First-principles data

| compound | symmetry | system | experiment | method | V/N [Å³ per atom] |
|---|---|---|---|---|---|
| Al1 As4 Ga1 In1 V1 | Pm, #6 | - | - | DFT-HSE06 | 25 |
| Ge1 Pt2 Si1 Ti2 | R3m, #160 | - | - | PET-OMAD-S (machine-learned potential) | 17 |
| Al3 As1 Ga1 Sb3 | Amm2, #38 | at 4 GPa | - | DFT-HSE06 | 26 |
| SnW4S3Se7 | P3m1 | - | - | vdW-DF3-opt2 | 21 |
| Mg2PtPd intermetallic | P4/mmm, #123 | - | - | DFT (LDA) | 15 |
| NbRu5Al4 intermetallic | P4/mmm, #123 | - | - | TPSS | 14 |
| ScRh3 intermetallic | Pm-3m, #221 | - | volume = 14.83 Å³/atom (diffraction) | DFT-r2SCAN | 15 |
| AlGa3Se6 | Cm | - | - | DFT-HSE06 | 28 |